Calculated properties

Crystal, Symmetry, Theory, Result, lab value
rhombohedral Mg₆ZnO₇, R3̄m, SevenNet-0 (machine-learned potential), enthalpy of formation -2.53 eV per atom, -
argutite (GeO₂), -, DFT-PBE, volume per atom 9.8 Å^3/atom, volume 9.21 Å³/atom (diffraction)